According to HSE06, LaSrO2Br (Cmcm, No. 63) has a calculated smallest direct band-gap energy Eg,dir of 4.41 eV.
According to HSE06, GaScO3 (P63cm, No. 185) (remark: without LO-TO splitting) has a highest-frequency Γ mode without LO–TO splitting of 724 1/cm.
According to HSE06, InLa2O2 (I4/mmm, No. 139) has a calculated smallest direct band-gap energy Eg,dir of 0.18 eV.
According to Boltzmann equation in r2SCAN, with Ti's mass set to 183.8, β-aluminium titanate (Cmcm, No. 63) (temperature: 300, grain: 20, mass of: Ti, mass: 183.8) has an average lattice thermal conductivity at 300 K for a grain size of 20 nm (BTE, r2SCAN, atomic mass of one element modified) of 3.57 W m-1 K-1.
According to r2SCAN+rVV10, InBi4Te7 (P-3m1, No. 164) has a bulk modulus K of 32 GPa.
According to HSE06, sanmartinite (zinc tungsten oxide) has a calculated smallest direct band-gap energy Eg,dir of 4.44 eV.
At the Boltzmann equation in r2SCAN, with Ti's mass set to 163.6 level, LiNbO3-type magnesium metatitanate (temperature: 300, mass of: Ti, mass: 163.6) shows a relative coherence contribution to the lattice thermal conductivity at 300 K (BTE, r2SCAN, one element's mass changed) of 3.11 %, a Γ_4ph/Γ_total of heat-carrying phonons at 300 K (r2SCAN, BTE, mass of one element changed) of 4.4 %, a Λ50 at 300 K (phonon BTE, r2SCAN, mass of one element changed) of 71.4 nm, a lattice thermal conductivity along the a axis at 300 K from the Boltzmann transport equation in r2SCAN with the atomic mass of one element changed of 10.42 W m-1 K-1, a b-direction κph at 300 K from the Peierls–Boltzmann equation at the r²SCAN level, with one element assigned a different atomic mass of 10.42 W m-1 K-1 and a lattice thermal conductivity along the c axis at 300 K (BTE, r2SCAN, one element's mass modified) of 11.60 W m-1 K-1.
At the r²SCAN level, the (11-20) Sn2Ti5 surface (R-3m, No. 166) shows an E_surf of 1.5 J/m².
At the derived from displacements and Berry phases for the dielectric response (r2SCAN) level, RbO3 (P21/c) shows a lowest polar transverse optical phonon frequency ωTO of 55 1/cm.
At the r²SCAN level, kagome Sn2Fe3 shows a max. atomic moment of 2.64 μ_B, a magnetisation μ0M of 1.04 T, an absolute spin polarisation at the Fermi level of 23 % and an E(lowest non-FM order) − E(FM) of 10 meV per magnetic atom. In the lab, it shows an ordered moment of 2.02 μB (rhombohedral, for Fe, 4.2 K) and a net moment of 1.18 μB/atom (roughly, at 5 K).
At the AMSET (on r2SCAN's bands) level, rock-salt barium monotelluride (wavelength: 248, thickness: 2000, diameter: 80, bias: 5, gap: HSE06, bands: semilocal, electron mobility: 30, permittivity: 13) (remark: with an input set by hand) shows a μp in the photodiode of 15.3 cm² V⁻¹ s⁻¹.
According to AMSET without the carriers' screening of phonons (r2SCAN's bands fitted to HSE06's, with spin-orbit coupling), Cd3O2S (Cc, No. 9) has a μn at 600 K from AMSET of 114 cm² V⁻¹ s⁻¹, an n-type PF_max at 600 K calculated with AMSET of 3.7 μW/(cm K²), an AMSET thermopower at n = 10¹⁹ cm⁻³ and T = 600 K of -163 uV/K, a zT_max (n-type, 600 K, assumed κ_lat) of 0.19, an electron mobility μe at 600 K along the second-highest-mobility axis (AMSET) of 114 cm² V⁻¹ s⁻¹ and an electron POP scattering rate at 600 K (undoped crystal) of 78.4 per ps.
According to r²SCAN, Fe8Al3 (R-3m) has a mean atomic volume of 12 Å³ per atom.
According to r²SCAN, TcSc3 (P63/mmc, No. 194) has a net spin moment of 0.0 μB per atom.
According to r²SCAN, the (311) Pt2Ba surface (Fd-3m, No. 227) has an E_surf of 0.9 J/m².
At the anisotropic Eliashberg theory in r2SCAN level, Zr2BS (P63/mmc) shows an anisotropic Eliashberg Tc with the r2SCAN functional (incl. SOC correction, if any) of 0.4 K.